Calculations on S5SeSn2W [P3m1] with vdW-DF3-opt2 yield a volume of 21.6 Å^3/atom. With PBEsol, we obtain for SrAl2O4 (strontium monoaluminate) [P2_1] a calculated minimum direct band gap of 4.263 eV. Measurements on it find an optical gap of 6.5 eV (onset of fundamental absorption in VUV spectra). Calculations on AlMn2Pd3 [P4mm] (spins alternating (101) planes) with r2SCAN (remark: doubtful: it includes the strain energy of another functional's geometry) yield an E − EFM (FM-initialized reference) of -90.45 meV per Mn atom. Calculations on HfNbPtS6 [P3m1] with rev-vdW-DF2 yield a power reflection coefficient at 589 nm of 43.25 %, a refractive index at 589 nm of 3.966, an imaginary refractive index (589 nm) of 1.814, a refractive index at 193 nm of 2.050 and an imaginary refractive index (193 nm) of 1.696. With HSE06, we obtain for AuF6V [R-3] (+2% uniaxial strain along [0001]) a volume of 16.2 Å^3/atom. Calculations on Co2Si2Ta [I4/mmm] with PET-OMat-S (machine-learned potential) (remark: without LO-TO splitting) yield a highest phonon wavenumber at q = 0 (without LO–TO splitting) of 542 cm^-1. Calculations on AlAs2B4Sb3 [R3m] with PET-MAD-S 1.6 (machine-learned potential) yield a volume of 18.0 Å^3/atom. Calculations on Bi2LiO6Ru [R3] with HSE06 (remark: not the ground state; doubtful: it includes the strain energy of another functional's geometry) yield an E_form of -1.25 eV atom⁻¹.